Simulation summary

According to r2SCAN+rVV10, NH4CN7 in P21 has a V/N of 10 Å³ per atom. In the lab, NH4CN7 (P21) shows a volume of 10.18 Å³/atom (200 K, diffraction).
According to r2SCAN meta-GGA, MgZn2Ga2 in I4/mmm has a V/N of 17 Å³ per atom.
At the r2SCAN meta-GGA level, Ba3SrPt2O9 in P-3m1 shows a V/N of 15 Å³ per atom.
At the r2SCAN meta-GGA level, ScRhInAl4 in P4/mmm shows a V/N of 18 Å³ per atom.
According to r2SCAN meta-GGA, BaScSn in P4/nmm has a V/N of 34 Å³ per atom.
At the r2SCAN meta-GGA level, NaAgHfF6 in P-31c shows a V/N of 15 Å³ per atom.
According to r2SCAN+rVV10, YPuI6 in C2 has a V/N of 44 Å³ per atom.
According to r2SCAN meta-GGA, Sc2NbCo9 in R-3m has a V/N of 13 Å³ per atom.